## hexagonal zinc(II) sulfide
Stillinger-Weber (force field) results
atomic volume: 19.7 Å3/atom
measured: volume = 19.81 Å³/atom (diffraction)

## VTaS5 in I4mm
DFT (PBE) results
density ρ: 2.917 g/cm^3
average nearest-neighbor distance: 2.236 Å
cell length a: 6.318 Å
c-axis length: 11.19 Å
mean S-site bond distance (CN = 2): 2.290 Å

## cubic strontium titanium oxide, at 2 gigapascals
PBE0 results
calculated lowest direct bandgap: 4.378 eV
measured: SrTiO3 (cubic perovskite, Pm-3m) at ambient pressure: smallest direct gap = 3.75 eV

## PtCo3SiS2 in R-3m, at 20 GPa
DFT (PBEsol) results
cell length a: 4.740 Å
c-axis length: 12.69 Å
density ρ: 9.362 g/cm^3
average nearest-neighbor distance: 2.221 Å
shortest center-to-vertex distance in the Co coordination polyhedron: 2.131 Å
distance from cobalt to the furthest atom in its first coordination sphere: 2.131 Å

## VHfS4 in P-6m2, at the lattice parameters of MoVS4
WC results
density of states N(E) averaged over approximately EF ± 0.2 eV: 0.566 states/eV per atom

## disodium molybdate in Cmcm, at the lattice parameters of Na2CrO4
optB88-vdW results
directionally averaged hole effective mass (harmonic mean): 2.047 m0

## CdSnS2 in P4/mmm
DFT (PBEsol) results
lowest q = 0 optical phonon frequency ν_opt (minus sign if imaginary): 51.14 cm⁻¹

## rutile stannic oxide in P4_2/mnm
SCAN results
calculated bandgap: 1.66 eV
measured: band gap = 3.6 eV (bulk)

## W2Ta2S3Se5 in P3m1
r2SCAN+rVV10 results
density of states N(E) averaged over approximately EF ± 0.4 eV: 0.340 states/eV per atom

## titanium mononitride in Fm-3m, at the lattice parameters of InN
DFT (PBEsol) results
density of states N(E) averaged over approximately EF ± 0.2 eV: 0.635 states/eV per atom
mean Fermi velocity ⟨vF⟩: 5.151 10⁵ m/s
second-order elastic constant C12: 43.06 GPa
second-order elastic constant C44: 116.5 GPa

## sigma-AlTa2, at 10 gigapascals
DFT (r2SCAN) results
relative volume variation: -4.801 %

## Hf3SSe5 in P3m1
PBE0 results
calculated bandgap: 1.63 eV

## LiNa3S4 in P3m1
DFT (PBEsol) results
atomic volume: 20.3 Å3/atom

## Lu2AsPO8 in I-4m2, -0.8% biaxial strain in the (100) plane
SevenNet-0+D3(BJ) (machine-learned potential) results
atomic volume: 11.9 Å3/atom

## GeSi5 in Imm2, uniaxially strained by +1% along [001]
DFT (PBEsol) results
atomic volume: 20.6 Å3/atom

## Al2In4P5As in Pm
RPBE results
directionally averaged hole effective mass (harmonic mean): 0.380 m0